DFT results

SrMg3PbN4 [Cm]; HSE06; computed smallest valence-to-conduction band gap at the same k-point 1.359 eV
alpha-Zn₃P₂; PBE0@PBE; computed smallest valence-to-conduction band gap at the same k-point 1.765 eV; vs measured: band gap 1.5 eV (tetragonal, direct)
S1 Se2 Zn3 [P3m1]; HSE12; computed smallest valence-to-conduction band gap at the same k-point 2.908 eV
Al4 C2 S1 Se1 [I4̄]; M06-SX; computed smallest valence-to-conduction band gap at the same k-point 2.440 eV; harmonic average of the effective mass of holes over crystal directions 0.446 m_0
C1 Te2 [Pbcn]; GW (G₀W₀@PBEsol); computed smallest valence-to-conduction band gap at the same k-point 1.734 eV
Hg2 Mg3 S4 Se1 [I4̄m2]; HSE06; computed smallest valence-to-conduction band gap at the same k-point 1.628 eV
As2 Ba3 In2 P2 [Cm]; HSE06; computed smallest valence-to-conduction band gap at the same k-point 1.043 eV
Li1 O2 Sb1 [P4/nmm]; DD-RSH-CAM; computed smallest valence-to-conduction band gap at the same k-point 1.815 eV; median energy of optical excitations 5.157 eV
As1 Au1 Cs3 Rb2 Sb1 [R3m]; HSE06; computed smallest valence-to-conduction band gap at the same k-point 1.769 eV; harmonic average of the effective mass of holes over crystal directions 0.999 m_0
Cs2SeS2 [Cmc21]; PBEsol; computed smallest valence-to-conduction band gap at the same k-point 1.104 eV
Ge1 O8 Si2 Zr1 [Cm]; PBEsol; computed smallest valence-to-conduction band gap at the same k-point 4.255 eV
Ge1 Li1 Na1 O6 Te1 [R3], +2% (0001) biaxial strain; evGW0@r2SCAN; computed smallest valence-to-conduction band gap at the same k-point 6.346 eV
Hg1 Mg5 S1 Se5 [R3]; r2SCAN; computed smallest valence-to-conduction band gap at the same k-point 2.338 eV
C34H42N6NiS4 [P-1], at 2 GPa; r2SCANh; computed smallest valence-to-conduction band gap at the same k-point 1.165 eV
Ag2 Hf1 O6 S1 [Fm3̄m]; GW (G₀W₀@HSE06); computed smallest valence-to-conduction band gap at the same k-point 4.286 eV
yttrium tantalum oxide (Y₃TaO₇) [Cmcm]; evGW0@r2SCAN; computed smallest valence-to-conduction band gap at the same k-point 5.903 eV
yttrium lutetium tantalum oxide (YLuTa₂O₈) [I4̄]; r2SCAN; computed smallest valence-to-conduction band gap at the same k-point 5.033 eV
Bi2 I1 In1 S4 [C2/m]; HSE06; computed smallest valence-to-conduction band gap at the same k-point 2.121 eV; harmonic average of the effective mass of holes over crystal directions 0.756 m_0
Zn8S5Se2Te [P3m1], -0.75% biaxial strain in the (0001) plane; AM05; computed smallest valence-to-conduction band gap at the same k-point 0.159 eV
C₁₀H₁₅N₃O₈ [P1], under an applied pressure of 2 GPa; DD-RSH-CAM; computed smallest valence-to-conduction band gap at the same k-point 7.838 eV
Hg4 Mg1 Se1 Te4 [Imm2], cell parameters taken from CdHg₄SeTe₄; LDA (remark: doubtful: the gap is so narrow that the bands may be crossed or inverted); computed smallest valence-to-conduction band gap at the same k-point 0.080 eV
C2 Ca1 O6 Sn1 [R3̄], ε_biax = +3% in the (0001) plane, all other strains zero; MGGAC; computed smallest valence-to-conduction band gap at the same k-point 4.145 eV
Al2 Ga6 S3 Se5 [P3m1], under an applied pressure of 1 GPa; CAM-B3LYP; computed smallest valence-to-conduction band gap at the same k-point 4.931 eV
BaHfAs2O8 [P-3m1], on the lattice of BaHfP2O8; AM05; computed smallest valence-to-conduction band gap at the same k-point 4.538 eV
Au1 Ca1 Ge1 Na1 S4 [C2], -4.5% (010) biaxial strain; mBEEF; computed smallest valence-to-conduction band gap at the same k-point 1.985 eV
Al1 Ge1 H1 Sr1 [P3m1], +2% (101̄0) biaxial strain; GW (G₀W₀@LDA); computed smallest valence-to-conduction band gap at the same k-point 1.450 eV
H1 Sb1 Se2 [C2/m]; rev-vdW-DF2; computed smallest valence-to-conduction band gap at the same k-point 0.853 eV
F1 O1 Sc1 [Pmmn]; GW (G₀W₀@HSE06); computed smallest valence-to-conduction band gap at the same k-point 8.145 eV
Be1 Se2 Te1 Zn2 [P3m1], +1.5% (101̄0) biaxial strain; DD-r2SCANH; computed smallest valence-to-conduction band gap at the same k-point 1.713 eV
Al2 B6 N5 P3 [P3m1]; HSE06; computed smallest valence-to-conduction band gap at the same k-point 1.897 eV
beta-SnSe; LDA (VWN) (remark: doubtful: the gap is so narrow that the bands may be crossed or inverted); computed smallest valence-to-conduction band gap at the same k-point 0.274 eV; vs measured: SnSe (orthorhombic layered Pmcn, Pnma): smallest direct gap 1.05 eV (300 K, polarised white-light reflection/transmission)
Ga2Te5 [Cmc21], +1.6% uniaxial strain along [100]; HSE06+D3; computed smallest valence-to-conduction band gap at the same k-point 1.404 eV; vs measured: Ga2Te5 (I4/m): smallest direct gap 1.36 eV (film, optical absorption corrected for scattering)